Ca2ZrSnS6 (space group P21/c) was studied in r2SCAN, where its lattice constant a equals 6.585 Å, its lattice constant b equals 7.035 Å, its lattice constant c equals 11.60 Å, its density equals 3.600 g/cm³, its mean distance to the nearest neighbour equals 2.605 Å and its β of the conventional cell equals 124.1 °. Within r2SCAN, PbS (space group Pm-3m) is found to have a lattice constant a of 3.637 Å, a density of 8.259 g/cm³ and a mean distance to the nearest neighbour of 3.150 Å. Experimentally, PbS (galena, Fm-3m) has a density of 7.597 g/cm³ (298 K). MgZn3O4 (space group Cm, No. 8) was studied in r2SCAN, where its lattice constant a equals 11.80 Å, its lattice constant b equals 3.255 Å, its lattice constant c equals 5.614 Å, its density equals 4.981 g/cm³, its mean distance to the nearest neighbour equals 1.968 Å and its β of the conventional cell equals 118.4 °. AuCl3 (gold(III) chloride) (space group P21/c, No. 14) (P = 8 GPa) was studied in r²SCAN+D3(BJ), where its lattice constant a equals 5.813 Å, its lattice constant b equals 10.07 Å, its lattice constant c equals 5.757 Å, its density equals 6.248 g/cm³, its mean distance to the nearest neighbour equals 2.271 Å and its shortest distance from Au to its first shell of neighbours equals 2.253 Å. Experiment gives AuCl3 (P21/c) a = 6.57, b = 11.04, c = 6.44 Å (X-ray cell quoted from Acta Cryst. 11, on the paper's own axes). Experiment gives AuCl3 (P21/c) at ambient pressure a density of 4.67 g/cm³. Within r2SCAN, PtSbS (space group P213) (at 4 GPa) is found to have a lattice constant a of 6.174 Å, a density of 9.848 g/cm³, a mean distance to the nearest neighbour of 2.523 Å, a shortest distance from Sb to its first shell of neighbours of 2.517 Å, a longest distance from Sb to its first shell of neighbours of 2.618 Å and a change in volume of -3.265 %. Experiment gives PtSbS (ullmannite-type cubic, P213) at ambient pressure a = 6.174 Å (300 K, powder X-ray diffraction). Ba2AlNbO6 (barium aluminum niobate) (space group Fm-3m, No. 225) (-1% equibiaxial strain in (111)) was studied in HSE06, where its lattice constant a equals 7.906 Å, its density equals 6.593 g/cm³, its mean distance to the nearest neighbour equals 2.128 Å, its shortest distance from Ba to its first shell of neighbours equals 2.781 Å, its longest distance from Ba to its first shell of neighbours equals 2.813 Å and its strain normal to the (111) plane equals 0.482 %. Li4HgP2 (space group R-3m, No. 166) was studied in r2SCAN, where its lattice constant a equals 4.353 Å, its lattice constant c equals 24.23 Å, its density equals 3.636 g/cm³ and its mean distance to the nearest neighbour equals 2.481 Å. NdRu2CP (space group Cmcm, No. 63) was studied in PBEsol, where its lattice constant a equals 3.831 Å, its lattice constant b equals 10.89 Å, its lattice constant c equals 7.028 Å, its density equals 8.820 g/cm³ and its mean distance to the nearest neighbour equals 2.135 Å. Cs2RhCl5 (space group P4/mmm, No. 123) was studied in r2SCAN, where its lattice constant a equals 7.399 Å, its lattice constant c equals 4.849 Å, its density equals 3.416 g/cm³ and its mean distance to the nearest neighbour equals 2.669 Å. Within r2SCAN, Cu2CdSnTe4 (space group I-42m) is found to have a lattice constant a of 6.255 Å, a lattice constant c of 12.37 Å, a density of 5.959 g/cm³, a mean distance to the nearest neighbour of 2.645 Å, a shortest distance from Te to its first shell of neighbours of 2.585 Å and a longest distance from Te to its first shell of neighbours of 2.841 Å. As measured, it has a = 6.198, c = 12.256 Å (stannite, 300 K) and a density of 6.1318 g/cm³ (tetragonal, calculated from lattice parameters, X-ray diffraction). FePd5Sb (space group P4/mmm, No. 123) was studied in PBEsol, where its lattice constant a equals 3.914 Å, its lattice constant c equals 7.318 Å, its density equals 10.51 g/cm³, its mean distance to the nearest neighbour equals 2.669 Å, its shortest distance from Sb to its first shell of neighbours equals 2.656 Å and its longest distance from Sb to its first shell of neighbours equals 2.656 Å. SbNiF6 (space group R-3, No. 148) (P = 1.5 GPa) was studied in r2SCAN, where its lattice constant a equals 5.025 Å, its lattice constant c equals 14.12 Å, its density equals 4.749 g/cm³, its mean distance to the nearest neighbour equals 1.988 Å, its shortest distance from Ni to its first shell of neighbours equals 1.983 Å and its longest distance from Ni to its first shell of neighbours equals 1.983 Å. Within r2SCAN, BaSr3Cd4Bi4S2 (space group Amm2) (at 6 GPa) is found to have a lattice constant a of 6.947 Å, a lattice constant b of 6.948 Å, a lattice constant c of 16.64 Å, a density of 7.237 g/cm³, a mean distance to the nearest neighbour of 2.794 Å and a shortest distance from Sr to its first shell of neighbours of 2.768 Å. Within r2SCAN, Pb6STe5 (space group C2/m, No. 12) is found to have a lattice constant a of 23.65 Å, a lattice constant b of 4.558 Å, a lattice constant c of 7.889 Å, a density of 7.926 g/cm³, a mean distance to the nearest neighbour of 3.169 Å and a β of the conventional cell of 109.5 °. Ti3Te4 (space group R-3, No. 148) (-2% equibiaxial strain in (0001)) was studied in r2SCAN, where its lattice constant a equals 10.55 Å, its lattice constant c equals 12.31 Å, its density equals 5.484 g/cm³, its mean distance to the nearest neighbour equals 2.709 Å, its shortest distance from Te to its first shell of neighbours equals 2.706 Å and its longest distance from Te to its first shell of neighbours equals 2.888 Å. NbW3C4 (space group Fmm2) was studied in r2SCAN, where its lattice constant a equals 5.699 Å, its lattice constant b equals 5.890 Å, its lattice constant c equals 10.18 Å, its density equals 13.46 g/cm³ and its mean distance to the nearest neighbour equals 2.188 Å. Cd2SnO4 (space group C2/m) was studied in r2SCAN, where its lattice constant a equals 11.06 Å, its lattice constant b equals 3.276 Å, its lattice constant c equals 5.755 Å, its density equals 7.195 g/cm³, its mean distance to the nearest neighbour equals 2.095 Å and its β of the conventional cell equals 115.6 °. Hf3Zr3GaBi2 (space group P-62m, No. 189) (+4.5% equibiaxial strain in (11-20)) was studied in r2SCAN, where its lattice constant a equals 7.824 Å, its lattice constant c equals 4.167 Å, its density equals 10.15 g/cm³, its mean distance to the nearest neighbour equals 2.873 Å, its shortest distance from Hf to its first shell of neighbours equals 2.724 Å and its longest distance from Hf to its first shell of neighbours equals 3.678 Å. Within HSE06, monoclinic BaBiO3 (space group C2/m) (-3% uniaxial strain along [001]) is found to have a lattice constant a of 10.55 Å, a lattice constant b of 6.214 Å, a lattice constant c of 5.997 Å, a density of 8.052 g/cm³, a mean distance to the nearest neighbour of 2.228 Å and a shortest distance from O to its first shell of neighbours of 2.094 Å. Experiment gives BaBiO3 (perovskite, C2/m) a = 4.354 Å (pseudo-cubic cell parameter of monoclinic crystal, powder x-ray diffraction, on the paper's own axes). Experiment gives unstrained BaBiO3 (orthorhombic) a density of 7.88 g/cm³. HfSn4S4Se6 (space group P3m1) (+2% biaxial strain in the (0001) plane) was studied in r²SCAN+D3(BJ), where its lattice constant a equals 3.822 Å, its lattice constant c equals 30.07 Å, its density equals 5.479 g/cm³, its mean distance to the nearest neighbour equals 2.659 Å, its shortest distance from Se to its first shell of neighbours equals 2.693 Å and its longest distance from Se to its first shell of neighbours equals 2.711 Å. Within r2SCAN, Zr2Co2Sn (space group P4/mbm) (-1.5% uniaxial strain along [001]) is found to have a lattice constant a of 7.196 Å, a lattice constant c of 3.224 Å, a density of 8.336 g/cm³, a mean distance to the nearest neighbour of 2.662 Å, a shortest distance from Zr to its first shell of neighbours of 2.636 Å and a longest distance from Zr to its first shell of neighbours of 2.681 Å. stibnite Sb2S3 (space group Pnma) (+0.75% biaxial strain in the (100) plane) was studied in r²SCAN+D3(BJ), where its lattice constant a equals 11.37 Å, its lattice constant b equals 3.864 Å, its lattice constant c equals 11.23 Å, its density equals 4.572 g/cm³, its mean distance to the nearest neighbour equals 2.504 Å and its shortest distance from S to its first shell of neighbours equals 2.465 Å. As measured, Sb2S3 (Pnma) has a = 11.311, b = 3.836, c = 11.227 Å (300 K, powder XRD, on the paper's own axes). As measured, unstrained Sb2S3 (orthorhombic, Pnma) has a density of 4.64 g/cm³. Within r2SCAN, Hf5ZrGa2O2 (space group Amm2, No. 38) is found to have a lattice constant a of 8.635 Å, a lattice constant b of 3.406 Å, a lattice constant c of 11.11 Å, a density of 11.74 g/cm³ and a mean distance to the nearest neighbour of 2.363 Å. Within r2SCAN, La2Ir3NiP4 (space group P-4m2) is found to have a lattice constant a of 4.219 Å, a lattice constant c of 9.467 Å and a density of 10.22 g/cm³. PtCoNi2Si8 (space group R-3m, No. 166) (P = 6 GPa) was studied in r2SCAN, where its lattice constant a equals 3.800 Å, its lattice constant c equals 37.82 Å, its density equals 6.279 g/cm³ and its mean distance to the nearest neighbour equals 2.280 Å. Within r2SCAN, an ultrathin sheet of ZrReS4 (remark: doubtful) is found to have a lattice constant a of 3.318 Å. MoSiC2 (space group P-4m2, No. 115) (P = 5 GPa) was studied in r2SCAN, where its lattice constant a equals 3.104 Å, its lattice constant c equals 4.772 Å, its density equals 5.348 g/cm³, its mean distance to the nearest neighbour equals 1.924 Å, its shortest distance from C to its first shell of neighbours equals 1.889 Å and its longest distance from C to its first shell of neighbours equals 2.030 Å. Within r2SCAN, Zr2N2Te (space group P-3m1, No. 164) (uniaxial strain ε = +1.5% along [11-20]) is found to have a lattice constant a of 3.696 Å, a lattice constant c of 7.068 Å, a density of 6.645 g/cm³, a mean distance to the nearest neighbour of 2.346 Å, a shortest distance from Zr to its first shell of neighbours of 2.157 Å and a longest distance from Zr to its first shell of neighbours of 2.186 Å. VNi3Se4 (space group P-42m) (+2% biaxial strain in the (001) plane) was studied in r2SCAN, where its lattice constant a equals 5.417 Å, its lattice constant c equals 5.368 Å, its density equals 5.723 g/cm³, its mean distance to the nearest neighbour equals 2.350 Å, its shortest distance from Se to its first shell of neighbours equals 2.347 Å and its longest distance from Se to its first shell of neighbours equals 2.365 Å. InS (indium monosulfide) (space group Pnnm, No. 58) (uniaxial strain ε = -3% along [100]) was studied in HSE06, where its lattice constant a equals 4.735 Å, its lattice constant b equals 10.61 Å, its lattice constant c equals 3.967 Å, its density equals 4.894 g/cm³, its mean distance to the nearest neighbour equals 2.516 Å and its shortest distance from In to its first shell of neighbours equals 2.516 Å. Experiment gives InS (orthorhombic, Pnnm) a = 4.451, b = 10.65, c = 3.946 Å (single crystal, 275 K, single-crystal X-ray diffraction, on the paper's own axes). Experiment gives unstrained InS (Pnnm) a density of 5.18 g/cm³. Within HSE06, CsLaSTe (space group R3m) (-1.2% biaxial strain in the (0001) plane) is found to have a lattice constant a of 4.462 Å, a lattice constant c of 25.78 Å, a density of 4.834 g/cm³, a mean distance to the nearest neighbour of 3.178 Å, a shortest distance from La to its first shell of neighbours of 2.930 Å and a longest distance from La to its first shell of neighbours of 3.215 Å. C8H20Cu2I2N4S4 (space group P-1, No. 2) (P = 2 GPa) was studied in HSE06+D3, where its lattice constant a equals 7.160 Å, its lattice constant b equals 7.626 Å, its lattice constant c equals 8.992 Å, its density equals 2.558 g/cm³, its mean distance to the nearest neighbour equals 1.278 Å and its shortest distance from Cu to its first shell of neighbours equals 2.279 Å. Experimentally, C8H20Cu2I2N4S4 (P-1) has a = 7.429, b = 8.076, c = 9.614 Å (single crystal, 296 K, single-crystal X-ray diffraction, on the paper's own axes).